First-principles data

| compound | space group | case | lab value | method | result |
|---|---|---|---|---|---|
| AlGaP2 | P-4m2, no. 115 | neutral antisite Ga on the P sublattice (Ga_{P}), vs. pure elements, 32 atoms/cell | - | SevenNet-0+D3(BJ) (machine-learned potential) | ΔE_f 1.86 eV |
| HfSn2SSe5 | Cm, no. 8 | two-dimensional crystal, thickness 1 layer | - | DFT (LDA) | calculated smallest direct gap 0.709 eV |
| Hf6ZrTiO16 | Amm2, no. 38 | - | - | SevenNet-0 (machine-learned potential) | enthalpy of formation -3.44 eV per atom |
| Sn2SiGeO8 | Pmmm, no. 47 | - | - | SevenNet-0 (machine-learned potential) | atomic volume 10.8 Å³/atom |
| Ga2InN3 | P3m1 | Mg substituting for In, 1 in 4 | - | MACE-MPA-0 (machine-learned potential) | substitutional energy -1.29 eV |
| YScN2 | C2/m, no. 12 | - | - | DFT-r2SCAN | enthalpy of formation -2.02 eV per atom |
| LiGaAsI(11-20) surface | R3m, no. 160 | film 10.4 angstroms in thickness | - | HSE06@PBE | calculated smallest direct gap 1.701 eV |
| PdAl2 | - | thin (111)-oriented layer, approx. thickness 14 Å, Sc instead of the outermost Al | - | DFT-PBE | mean nearest-neighbor separation 2.581 Å; thickness between the outermost atoms 12.54 Å; distance from a substituent to the closest unsubstituted atom of the slab 2.661 Å |
| YZnAsO | P4/nmm, no. 129 | - | a = 3.943, c = 8.843 Å (powder) | DFT-PBE | unit cell dimension a 3.965 Å; cell parameter along the c axis 8.938 Å |
| Hf2TiVO8 | P1, no. 1 | neutral antisite vanadium on the Hf sublattice (site 2 of 2), periodic cell with 36 atoms | - | r2SCAN+D3(BJ) | cell spin magnetic moment 4 μB; max. atomic spin moment m_s 0.801 μB |
| rock salt PbSe(110) surface | Fm-3m, no. 225 | film 8.8 angstroms in thickness | PbSe (Fm-3m): electron affinity = 4.2 eV | DFT-PBE | E_vac − E_CBM 3.56 eV |
| SnPbPt2S3Se5 | - | two-dimensional crystal | - | DFT-PBE | enthalpy of formation -0.31 eV per atom |
| HfTiN2(100) surface | P4/nmm, no. 129 | film 6.3 angstroms in thickness | - | SCAN | work function 3.51 eV |
| CdCo2Sb2P6O24 | R-3 | - | - | DFT-PBE | max. atomic spin moment m_s 2.985 μB |
| NbC | F-43m | (110) surface, 8.5 Å film | - | DFT-PBEsol | D(E) averaged from about 0.2 eV below to about 0.2 eV above E_F 0.435 states/eV per atom |
| In3GaO6 | R3, no. 146 | - | - | WC | enthalpy of formation -1.67 eV per atom |